formula & space group & system & functional & remark & result & measured \\
\hline
AlSb & - & - & PBEsol on HSE06 bands with spin–orbit coupling & - & directionally averaged electron mobility at 300 K 344.2 cm² V⁻¹ s⁻¹; μ$_{n}$ (∥ stress, 300 K) 344.2 cm² V⁻¹ s⁻¹; average electron mobility perpendicular to the stress at 300 K 344.2 cm² V⁻¹ s⁻¹; μ$_{h}$ (300 K, directional average) 462.9 cm² V⁻¹ s⁻¹; μ$_{p}$ (∥ stress, 300 K) 462.9 cm² V⁻¹ s⁻¹; 300 K mobility of holes averaged over directions perpendicular to the stress 462.9 cm² V⁻¹ s⁻¹ & electron mobility = 200 cm²/(V s) (295 K, Hall mobility), hole mobility = 420 cm²/(V s) (cubic, 300 K) \\
Li2ZrN2 & P-3m1 & - & PBEsol on HSE06 bands with spin–orbit coupling & - & directionally averaged electron mobility at 300 K 39.45 cm² V⁻¹ s⁻¹; μ$_{n}$ (⊥ c, T = 300 K) 53.66 cm² V⁻¹ s⁻¹; μ$_{e}$ along c at 300 K 11.04 cm² V⁻¹ s⁻¹; average electron mobility μ$_{e}$ parallel to the strain plane at 300 K 53.66 cm² V⁻¹ s⁻¹; 300 K electron mobility, perpendicular to the plane of strain 11.04 cm² V⁻¹ s⁻¹; μ$_{h}$ (300 K, directional average) 78.34 cm² V⁻¹ s⁻¹ & - \\
zincblende AlP & F$\bar{4}$3m & - & PBEsol on HSE06 bands with spin–orbit coupling & - & directionally averaged electron mobility at 300 K 518.0 cm² V⁻¹ s⁻¹; average electron mobility μ$_{e}$ parallel to the strain plane at 300 K 518.0 cm² V⁻¹ s⁻¹; 300 K electron mobility, perpendicular to the plane of strain 518.0 cm² V⁻¹ s⁻¹; μ$_{h}$ (300 K, directional average) 97.24 cm² V⁻¹ s⁻¹; 300 K average hole mobility in the plane of the applied strain 97.24 cm² V⁻¹ s⁻¹; mobility of holes along the normal to the strained plane at T = 300 K 97.24 cm² V⁻¹ s⁻¹ & electron mobility = 80 cm²/(V s) (295 K, Hall mobility) \\
BaAlGeH & P3m1 & uniaxially strained by -1.6% along [0001] & PBEsol on HSE06 bands with spin–orbit coupling & - & directionally averaged electron mobility at 300 K 142.2 cm² V⁻¹ s⁻¹; μ$_{n}$ (∥ stress, 300 K) 51.53 cm² V⁻¹ s⁻¹; average electron mobility perpendicular to the stress at 300 K 187.5 cm² V⁻¹ s⁻¹; μ$_{h}$ (300 K, directional average) 171.9 cm² V⁻¹ s⁻¹; μ$_{p}$ (∥ stress, 300 K) 89.55 cm² V⁻¹ s⁻¹; 300 K mobility of holes averaged over directions perpendicular to the stress 213.1 cm² V⁻¹ s⁻¹ & - \\
MgZn$_{2}$O$_{3}$ & I$\bar{4}$m2 & uniaxially strained by +3% along [001] & PBEsol on HSE06 bands with spin–orbit coupling & - & directionally averaged electron mobility at 300 K 211.5 cm² V⁻¹ s⁻¹; μ$_{n}$ (∥ stress, 300 K) 213.6 cm² V⁻¹ s⁻¹; average electron mobility perpendicular to the stress at 300 K 210.5 cm² V⁻¹ s⁻¹ & - \\
delafossite AgInO2 & R-3m & +1.5% biaxial strain in the (0001) plane & PBEsol on HSE06 bands with spin–orbit coupling & - & directionally averaged electron mobility at 300 K 315.9 cm² V⁻¹ s⁻¹; average electron mobility μ$_{e}$ parallel to the strain plane at 300 K 291.1 cm² V⁻¹ s⁻¹; 300 K electron mobility, perpendicular to the plane of strain 365.7 cm² V⁻¹ s⁻¹; μ$_{h}$ (300 K, directional average) 13.28 cm² V⁻¹ s⁻¹; 300 K average hole mobility in the plane of the applied strain 14.87 cm² V⁻¹ s⁻¹; mobility of holes along the normal to the strained plane at T = 300 K 10.11 cm² V⁻¹ s⁻¹ & AgInO2 (delafossite, R-3m): electron mobility = 1.4 cm²/(V s) (film, 3.3e+20 carriers per cm³, 298 K, Hall mobility, n-type, Sn doped) \\
zinc-blende GaAs & F-43m & +1.2% biaxial strain in the (001) plane & PBEsol on HSE06 bands with spin–orbit coupling & - & directionally averaged electron mobility at 300 K 9813 cm² V⁻¹ s⁻¹; average electron mobility μ$_{e}$ parallel to the strain plane at 300 K 9632 cm² V⁻¹ s⁻¹; 300 K electron mobility, perpendicular to the plane of strain 10180 cm² V⁻¹ s⁻¹; μ$_{h}$ (300 K, directional average) 674.4 cm² V⁻¹ s⁻¹; 300 K average hole mobility in the plane of the applied strain 516.1 cm² V⁻¹ s⁻¹; mobility of holes along the normal to the strained plane at T = 300 K 990.9 cm² V⁻¹ s⁻¹ & unstrained GaAs (F-43m): electron mobility = 9000 cm²/(V s) (295 K, Hall mobility); unstrained GaAs (zincblende, F-43m): hole mobility = 400 cm²/(V s) (300 K, pure) \\
NaCl-type BaTe & - & - & PBEsol on HSE06 bands with spin–orbit coupling & - & directionally averaged electron mobility at 300 K 55.50 cm² V⁻¹ s⁻¹; μ$_{h}$ (300 K, directional average) 39.42 cm² V⁻¹ s⁻¹ & - \\
zincblende ZnS & - & - & PBEsol on HSE06 bands with spin–orbit coupling & - & directionally averaged electron mobility at 300 K 459.5 cm² V⁻¹ s⁻¹; μ$_{n}$ (∥ stress, 300 K) 459.5 cm² V⁻¹ s⁻¹; average electron mobility perpendicular to the stress at 300 K 459.5 cm² V⁻¹ s⁻¹; μ$_{h}$ (300 K, directional average) 47.75 cm² V⁻¹ s⁻¹; μ$_{p}$ (∥ stress, 300 K) 47.75 cm² V⁻¹ s⁻¹; 300 K mobility of holes averaged over directions perpendicular to the stress 47.75 cm² V⁻¹ s⁻¹ & electron mobility = 110 cm²/(V s) (295 K), hole mobility = 0.001 m²/(V s) (cubic, 298 K) \\
ordered In$_{0.5}$Ga$_{0.5}$N & R$\bar{3}$m & - & PBEsol on HSE06 bands with spin–orbit coupling & - & directionally averaged electron mobility at 300 K 573.8 cm² V⁻¹ s⁻¹; μ$_{n}$ (⊥ c, T = 300 K) 570.4 cm² V⁻¹ s⁻¹; μ$_{e}$ along c at 300 K 580.6 cm² V⁻¹ s⁻¹; average electron mobility μ$_{e}$ parallel to the strain plane at 300 K 570.4 cm² V⁻¹ s⁻¹; 300 K electron mobility, perpendicular to the plane of strain 580.6 cm² V⁻¹ s⁻¹; μ$_{h}$ (300 K, directional average) 76.08 cm² V⁻¹ s⁻¹ & - \\
AgAlS$_{2}$ & P3m1 & uniaxially strained by +0.75% along [0001] & PBEsol on HSE06 bands with spin–orbit coupling & - & directionally averaged electron mobility at 300 K 56.86 cm² V⁻¹ s⁻¹; μ$_{n}$ (∥ stress, 300 K) 41.47 cm² V⁻¹ s⁻¹; average electron mobility perpendicular to the stress at 300 K 64.56 cm² V⁻¹ s⁻¹; μ$_{h}$ (300 K, directional average) 11.41 cm² V⁻¹ s⁻¹; μ$_{p}$ (∥ stress, 300 K) 9.076 cm² V⁻¹ s⁻¹; 300 K mobility of holes averaged over directions perpendicular to the stress 12.57 cm² V⁻¹ s⁻¹ & - \\
TiSiC$_{2}$ & R3m & (0001) plane strained biaxially by +1.5% & PBEsol on HSE06 bands with spin–orbit coupling & doubtful & directionally averaged electron mobility at 300 K 70.12 cm² V⁻¹ s⁻¹; average electron mobility μ$_{e}$ parallel to the strain plane at 300 K 74.51 cm² V⁻¹ s⁻¹; 300 K electron mobility, perpendicular to the plane of strain 61.36 cm² V⁻¹ s⁻¹ & - \\
2H-SnS$_{2}$ & - & pressurized to 0.5 GPa & PBEsol on HSE06 bands with spin–orbit coupling & - & directionally averaged electron mobility at 300 K 87.06 cm² V⁻¹ s⁻¹; μ$_{n}$ (⊥ c, T = 300 K) 89.03 cm² V⁻¹ s⁻¹; μ$_{e}$ along c at 300 K 83.11 cm² V⁻¹ s⁻¹; μ$_{h}$ (300 K, directional average) 22.31 cm² V⁻¹ s⁻¹; in-plane (ab) hole mobility at 300 K 7.447 cm² V⁻¹ s⁻¹; μ$_{h}$ along c at 300 K 52.02 cm² V⁻¹ s⁻¹ & SnS2 (P-3m1): electron mobility = 46 cm²/(V s) (single crystal, 298 K, n-type, vapor transport, annealed 500 C in <1 atm sulfur), electron mobility = 46 cm²/(V s) (single crystal, 298 K, n-type, vapor transport, annealed 500 C in sulfur); SnS2 (P-3m1) at ambient pressure: electron mobility = 50 cm²/(V s) (single crystal) \\
wurtzite GaN & P63mc & - & PBEsol on HSE06 bands with spin–orbit coupling & - & directionally averaged electron mobility at 300 K 1617 cm² V⁻¹ s⁻¹; μ$_{n}$ (⊥ c, T = 300 K) 1675 cm² V⁻¹ s⁻¹; μ$_{e}$ along c at 300 K 1500 cm² V⁻¹ s⁻¹; μ$_{n}$ (∥ stress, 300 K) 1500 cm² V⁻¹ s⁻¹; average electron mobility perpendicular to the stress at 300 K 1675 cm² V⁻¹ s⁻¹; μ$_{h}$ (300 K, directional average) 59.77 cm² V⁻¹ s⁻¹ & electron mobility = 900 cm²/(V s) (bulk), electron mobility = 1000 cm²/(V s) (bulk), hole mobility = 30 cm²/(V s) (wurtzite, highest value) \\
YAlN2 & P3m1 & -1.5% biaxial strain in the (0001) plane & PBEsol on HSE06 bands with spin–orbit coupling & - & directionally averaged electron mobility at 300 K 358.2 cm² V⁻¹ s⁻¹; average electron mobility μ$_{e}$ parallel to the strain plane at 300 K 385.5 cm² V⁻¹ s⁻¹; 300 K electron mobility, perpendicular to the plane of strain 303.8 cm² V⁻¹ s⁻¹; μ$_{h}$ (300 K, directional average) 17.93 cm² V⁻¹ s⁻¹; 300 K average hole mobility in the plane of the applied strain 20.86 cm² V⁻¹ s⁻¹; mobility of holes along the normal to the strained plane at T = 300 K 12.06 cm² V⁻¹ s⁻¹ & - \\
B3 BeTe & - & (001) plane strained biaxially by -1.6% & PBEsol on HSE06 bands with spin–orbit coupling & - & directionally averaged electron mobility at 300 K 539.5 cm² V⁻¹ s⁻¹; average electron mobility μ$_{e}$ parallel to the strain plane at 300 K 436.9 cm² V⁻¹ s⁻¹; 300 K electron mobility, perpendicular to the plane of strain 744.9 cm² V⁻¹ s⁻¹; μ$_{h}$ (300 K, directional average) 1186 cm² V⁻¹ s⁻¹; 300 K average hole mobility in the plane of the applied strain 1245 cm² V⁻¹ s⁻¹; mobility of holes along the normal to the strained plane at T = 300 K 1068 cm² V⁻¹ s⁻¹ & unstrained BeTe (zincblende, F-43m): hole mobility = 20 cm²/(V s) (298 K) \\
ScGaN2 & P3m1 & - & PBEsol on HSE06 bands with spin–orbit coupling & - & directionally averaged electron mobility at 300 K 676.6 cm² V⁻¹ s⁻¹; μ$_{n}$ (⊥ c, T = 300 K) 836.3 cm² V⁻¹ s⁻¹; μ$_{e}$ along c at 300 K 357.2 cm² V⁻¹ s⁻¹; average electron mobility μ$_{e}$ parallel to the strain plane at 300 K 836.3 cm² V⁻¹ s⁻¹; 300 K electron mobility, perpendicular to the plane of strain 357.2 cm² V⁻¹ s⁻¹ & - \\
ordered Ga$_{0.5}$Al$_{0.5}$N & R3m & - & PBEsol on HSE06 bands with spin–orbit coupling & - & directionally averaged electron mobility at 300 K 1311 cm² V⁻¹ s⁻¹; μ$_{n}$ (⊥ c, T = 300 K) 1299 cm² V⁻¹ s⁻¹; μ$_{e}$ along c at 300 K 1335 cm² V⁻¹ s⁻¹; μ$_{h}$ (300 K, directional average) 60.50 cm² V⁻¹ s⁻¹; in-plane (ab) hole mobility at 300 K 82.89 cm² V⁻¹ s⁻¹; μ$_{h}$ along c at 300 K 15.71 cm² V⁻¹ s⁻¹ & Ga0.5Al0.5N (alloy, P63mc): electron mobility = 74 cm²/(V s) (film, 4.4e+18 carriers per cm³, n-type, Si-In co-doped), electron mobility = 33.6 cm²/(V s) (film, doped, 1.4e+18 carriers per cm³, 295 K, Hall mobility, van der Pauw Hall effect); Ga0.5Al0.5N (alloy, wurtzite, P63mc): hole mobility = 2.7 cm²/(V s) (film, 2.2e+17 carriers per cm³, p-type, Mg-doped, on AlN/sapphire template) \\
SrAlSiH & P3m1 & - & PBEsol on HSE06 bands with spin–orbit coupling & doubtful & directionally averaged electron mobility at 300 K 153.7 cm² V⁻¹ s⁻¹; μ$_{n}$ (⊥ c, T = 300 K) 211.7 cm² V⁻¹ s⁻¹; μ$_{e}$ along c at 300 K 37.64 cm² V⁻¹ s⁻¹; average electron mobility μ$_{e}$ parallel to the strain plane at 300 K 211.7 cm² V⁻¹ s⁻¹; 300 K electron mobility, perpendicular to the plane of strain 37.64 cm² V⁻¹ s⁻¹ & - \\
B$_{2}$PSb & R3m & uniaxially strained by -1.5% along [0001] & PBEsol on HSE06 bands with spin–orbit coupling & - & directionally averaged electron mobility at 300 K 468.6 cm² V⁻¹ s⁻¹; μ$_{n}$ (∥ stress, 300 K) 409.2 cm² V⁻¹ s⁻¹; average electron mobility perpendicular to the stress at 300 K 498.2 cm² V⁻¹ s⁻¹ & - \\
BeCdSSe & P3m1 & - & PBEsol on HSE06 bands with spin–orbit coupling & - & directionally averaged electron mobility at 300 K 337.3 cm² V⁻¹ s⁻¹; μ$_{n}$ (⊥ c, T = 300 K) 274.4 cm² V⁻¹ s⁻¹; μ$_{e}$ along c at 300 K 463.2 cm² V⁻¹ s⁻¹; average electron mobility μ$_{e}$ parallel to the strain plane at 300 K 274.4 cm² V⁻¹ s⁻¹; 300 K electron mobility, perpendicular to the plane of strain 463.2 cm² V⁻¹ s⁻¹; μ$_{h}$ (300 K, directional average) 63.26 cm² V⁻¹ s⁻¹ & - \\
Ga2AlN3 & P-3m1 & - & PBEsol on HSE06 bands with spin–orbit coupling & - & directionally averaged electron mobility at 300 K 616.3 cm² V⁻¹ s⁻¹; μ$_{n}$ (⊥ c, T = 300 K) 602.9 cm² V⁻¹ s⁻¹; μ$_{e}$ along c at 300 K 643.1 cm² V⁻¹ s⁻¹; μ$_{h}$ (300 K, directional average) 55.73 cm² V⁻¹ s⁻¹; in-plane (ab) hole mobility at 300 K 52.00 cm² V⁻¹ s⁻¹; μ$_{h}$ along c at 300 K 63.20 cm² V⁻¹ s⁻¹ & - \\
CdTe & - & - & PBEsol on HSE06 bands with spin–orbit coupling & - & directionally averaged electron mobility at 300 K 1282 cm² V⁻¹ s⁻¹; average electron mobility μ$_{e}$ parallel to the strain plane at 300 K 1282 cm² V⁻¹ s⁻¹; 300 K electron mobility, perpendicular to the plane of strain 1282 cm² V⁻¹ s⁻¹; μ$_{h}$ (300 K, directional average) 100.6 cm² V⁻¹ s⁻¹; 300 K average hole mobility in the plane of the applied strain 100.6 cm² V⁻¹ s⁻¹; mobility of holes along the normal to the strained plane at T = 300 K 100.6 cm² V⁻¹ s⁻¹ & electron mobility = 1000 cm²/(V s) (zincblende, 300 K), hole mobility = 100 cm²/(V s) (295 K) \\
Ga$_{2}$ScN$_{3}$ & I$\bar{4}$m2 & - & PBEsol on HSE06 bands with spin–orbit coupling & - & directionally averaged electron mobility at 300 K 1053 cm² V⁻¹ s⁻¹; μ$_{n}$ (⊥ c, T = 300 K) 1085 cm² V⁻¹ s⁻¹; μ$_{e}$ along c at 300 K 990.8 cm² V⁻¹ s⁻¹; μ$_{h}$ (300 K, directional average) 95.78 cm² V⁻¹ s⁻¹; in-plane (ab) hole mobility at 300 K 92.43 cm² V⁻¹ s⁻¹; μ$_{h}$ along c at 300 K 102.5 cm² V⁻¹ s⁻¹ & - \\
BN & F$\bar{4}$3m & - & PBEsol on HSE06 bands with spin–orbit coupling & - & directionally averaged electron mobility at 300 K 1151 cm² V⁻¹ s⁻¹; average electron mobility μ$_{e}$ parallel to the strain plane at 300 K 1151 cm² V⁻¹ s⁻¹; 300 K electron mobility, perpendicular to the plane of strain 1151 cm² V⁻¹ s⁻¹; μ$_{h}$ (300 K, directional average) 345.2 cm² V⁻¹ s⁻¹; 300 K average hole mobility in the plane of the applied strain 345.2 cm² V⁻¹ s⁻¹; mobility of holes along the normal to the strained plane at T = 300 K 345.2 cm² V⁻¹ s⁻¹ & electron mobility = 200 cm²/(V s) (cubic, 300 K), hole mobility = 500 cm²/(V s) (cubic, 300 K) \\
InP & - & pressurized to 2 GPa & PBEsol on HSE06 bands with spin–orbit coupling & - & directionally averaged electron mobility at 300 K 3396 cm² V⁻¹ s⁻¹; μ$_{h}$ (300 K, directional average) 184.7 cm² V⁻¹ s⁻¹ & InP (cubic, -43m, F-43m): electron mobility = 4600 cm²/(V s) (300 K, undoped); InP (cubic, F-43m) at ambient pressure: hole mobility = 150 cm²/(V s) (300 K) \\
rock-salt SrS & Fm-3m & +0.75% biaxial strain in the (001) plane & PBEsol on HSE06 bands with spin–orbit coupling & - & directionally averaged electron mobility at 300 K 52.93 cm² V⁻¹ s⁻¹; average electron mobility μ$_{e}$ parallel to the strain plane at 300 K 54.14 cm² V⁻¹ s⁻¹; 300 K electron mobility, perpendicular to the plane of strain 50.51 cm² V⁻¹ s⁻¹ & - \\
wurtzite SiC & - & (10$\bar{1}$0) plane strained biaxially by -1% & PBEsol on HSE06 bands with spin–orbit coupling & - & directionally averaged electron mobility at 300 K 1585 cm² V⁻¹ s⁻¹; average electron mobility μ$_{e}$ parallel to the strain plane at 300 K 1704 cm² V⁻¹ s⁻¹; 300 K electron mobility, perpendicular to the plane of strain 1347 cm² V⁻¹ s⁻¹; μ$_{h}$ (300 K, directional average) 246.9 cm² V⁻¹ s⁻¹; 300 K average hole mobility in the plane of the applied strain 319.8 cm² V⁻¹ s⁻¹; mobility of holes along the normal to the strained plane at T = 300 K 101.0 cm² V⁻¹ s⁻¹ & unstrained SiC (hexagonal polytype, listed as wurtzite, P63mc): electron mobility = 400 cm²/(V s) (300 K); unstrained SiC (phase not stated): hole mobility = 115 cm²/(V s) \\
AlBN$_{2}$ & P$\bar{4}$m2 & (110) plane strained biaxially by -2% & PBEsol on HSE06 bands with spin–orbit coupling & - & directionally averaged electron mobility at 300 K 657.7 cm² V⁻¹ s⁻¹; average electron mobility μ$_{e}$ parallel to the strain plane at 300 K 586.3 cm² V⁻¹ s⁻¹; 300 K electron mobility, perpendicular to the plane of strain 800.4 cm² V⁻¹ s⁻¹; μ$_{h}$ (300 K, directional average) 148.4 cm² V⁻¹ s⁻¹; 300 K average hole mobility in the plane of the applied strain 156.6 cm² V⁻¹ s⁻¹; mobility of holes along the normal to the strained plane at T = 300 K 132.0 cm² V⁻¹ s⁻¹ & - \\
NaInSe$_{2}$ & R$\bar{3}$m & - & PBEsol on HSE06 bands with spin–orbit coupling & - & directionally averaged electron mobility at 300 K 78.70 cm² V⁻¹ s⁻¹; μ$_{n}$ (⊥ c, T = 300 K) 86.62 cm² V⁻¹ s⁻¹; μ$_{e}$ along c at 300 K 62.85 cm² V⁻¹ s⁻¹; μ$_{h}$ (300 K, directional average) 10.45 cm² V⁻¹ s⁻¹; in-plane (ab) hole mobility at 300 K 14.56 cm² V⁻¹ s⁻¹; μ$_{h}$ along c at 300 K 2.241 cm² V⁻¹ s⁻¹ & - \\
BeZnS$_{2}$ & P$\bar{4}$m2 & uniaxially strained by +1% along [100] & PBEsol on HSE06 bands with spin–orbit coupling & doubtful & directionally averaged electron mobility at 300 K 129.0 cm² V⁻¹ s⁻¹; μ$_{n}$ (∥ stress, 300 K) 111.3 cm² V⁻¹ s⁻¹; average electron mobility perpendicular to the stress at 300 K 137.8 cm² V⁻¹ s⁻¹; μ$_{h}$ (300 K, directional average) 98.09 cm² V⁻¹ s⁻¹; μ$_{p}$ (∥ stress, 300 K) 34.26 cm² V⁻¹ s⁻¹; 300 K mobility of holes averaged over directions perpendicular to the stress 130.0 cm² V⁻¹ s⁻¹ & - \\
ZnTe & - & - & PBEsol on HSE06 bands with spin–orbit coupling & - & directionally averaged electron mobility at 300 K 1425 cm² V⁻¹ s⁻¹; μ$_{h}$ (300 K, directional average) 168.5 cm² V⁻¹ s⁻¹ & electron mobility = 340 cm²/(V s) (zincblende, 300 K, intrinsic), hole mobility = 100 cm²/(V s) (298 K) \\